With SOGGA11, we obtain for cubic MgTiPtZn (F-43m) (remark: without LO-TO splitting) a highest-frequency Γ mode without LO–TO splitting of 279 cm^-1.
With r²SCAN, we obtain for trigonal KIrS₂ (P-3m1) (same cell size and shape as KIrSe₂) an ε_s of 11.1.
In the lab, Y2S3 (P21/m) shows a formation enthalpy of -1180 kJ/mol (298 K). Calculations on monoclinic yttrium(III) sulfide (C2/c) with r²SCAN yield an E_f of -2.42 eV per atom.
Calculations on monoclinic HfSnS₂Se₂ (Cm) (uniaxial [001] strain of -3%) with HSE06+D3(BJ) yield a calculated energy band gap of 0.37 eV.
Calculations on tetragonal AgCuHgSnS₄ (I-4) with HSE06 yield a calculated E_g^dir of 0.835 eV and a direction-averaged hole mass m_h (harmonic mean) of 0.317 m0.
With r²SCAN, we obtain for Sn2PtSe3S3 (P1) (remark: doubtful: it includes the strain energy of another functional's geometry) an E_f of -0.49 eV per atom.
When AgTaO3 (R3c) is measured, the volume is 12.10 Å³/atom (diffraction). Calculations on AgTaO3 (Pm-3m) with PBEsol yield a volume of 12.3 Å3/atom.
Calculations on scheelite-type calcium molybdate (ε_biax = +2% in the (001) plane) with MACE-MPA-0 (machine-learned potential) yield a strain energy per atom of 4.324 meV/atom and a direction-averaged in-plane stress σ_ip (positive for tension) of 2.377 GPa.
With PET-MAD-S 1.6 (machine-learned potential), we obtain for Zn2Sn2As3Sb (C2) an E_f of -0.21 eV per atom.
With r²SCAN, we obtain for tetragonal HfZn (P4/nmm) a ρ_calc of 11.23 g/cc, an avg. NN distance r_NN of 2.773 Å, a lattice parameter along the a axis of 3.091 Å, a c of 7.545 Å and a ⟨d⟩ from the Zn site to its 14 NNs of 3.007 Å.
With r²SCAN, we obtain for Cs2NaScH6 (Fm-3m) a ρ_calc of 3.093 g/cc, an avg. NN distance r_NN of 2.301 Å, a lattice parameter along the a axis of 9.003 Å and a ⟨d⟩ from the Sc site to its 6 NNs of 2.021 Å.
With PBEsol, we obtain for orthorhombic ZrAuIn (Cmcm) a density of states within about 0.2 eV of the Fermi energy of 0.447 states/eV per atom and a total-energy difference E − E_F-43m of 70.13 meV/atom.